Computed values

Zr4Ge3Si5 [Amm2]
functional: r2SCAN meta-GGA
total magnetic moment per atom: 0.00 μB/atom

Mg8Zn8Sn8Ge8AsN31 [P1]
functional: r2SCAN meta-GGA
total magnetic moment per atom: 0.00 μB/atom

BrPSn [P41, No. 76]
functional: a learned potential, on slabs that it relaxed and DFT didn't
weighted surface energy ⟨γ⟩ from the Wulff construction (slabs optimised with an ML potential, not with DFT): 0.23 J/m^2
area fraction of the dominant facet family in the Wulff shape (MLIP-relaxed slabs, no DFT relaxation): 63 %
equilibrium crystal shape (ECS) flatness (slabs relaxed by ML potential, not DFT): 1
Wulff shape elongation (MLIP-relaxed slabs, no DFT relaxation): 2.27
Wulff particle sphericity Ψ (surface slabs relaxed by a machine-learning force field, not DFT): 0.82

MgMn2NiO6 [R-3, No. 148]
functional: r2SCAN+U
total magnetic moment per atom: 0.40 μB/atom

Li4Mg5O12Ta2 [C2, No. 5]
functional: r2SCAN meta-GGA
theoretical density: 5.21 g/cm^3
E_coh: 5.68 eV atom⁻¹

BiAuO3 [Pnma]
functional: the study of doping limits (r2SCAN+rVV10, against HSE06's band edges)
n-type doping limit below the CBM: 0.40 eV
Fermi-level limit for hole doping, measured upward from the top of the valence band: -0.28 eV

NaSrGaTeO6 [I-4]
functional: r2SCAN meta-GGA
total magnetic moment per atom: 0.00 μB/atom

NiTa [P4/nmm, No. 129], ion: Ni, by: vacancy, directions: 1
functional: a learned potential (on structures that it relaxed and DFT didn't)
diffusion barrier of nickel vacancies along the easiest route, computed with a machine-learning force field (MLFF): 0.89 eV

AsCu2Li4S8Sb [P1, No. 1]
functional: DD-r2SCANH with spin-orbit coupling
DD-r²SCANH direct–fundamental gap difference Eg,dir − Eg: 0.00 eV

ordered chalcopyrite P2SnZn(110) surface
functional: r2SCAN+rVV10
VBM depth below vacuum: 5.38 eV
lab value: P2SnZn (I-42d): ionisation energy = 5.2 eV

Hf3NOs2W(110) surface [Fd-3m, No. 227]
functional: r2SCAN meta-GGA
E_surf: 2.87 J/m^2

AlGa2Pt2 [P3m1, No. 156]
functional: r2SCAN+rVV10
theoretical density: 11.54 g/cm^3
formation energy with respect to competing phases: 36 meV/atom
E_coh: 5.18 eV atom⁻¹
electronic density of states at the Fermi level N(EF): 0.16 per eV per atom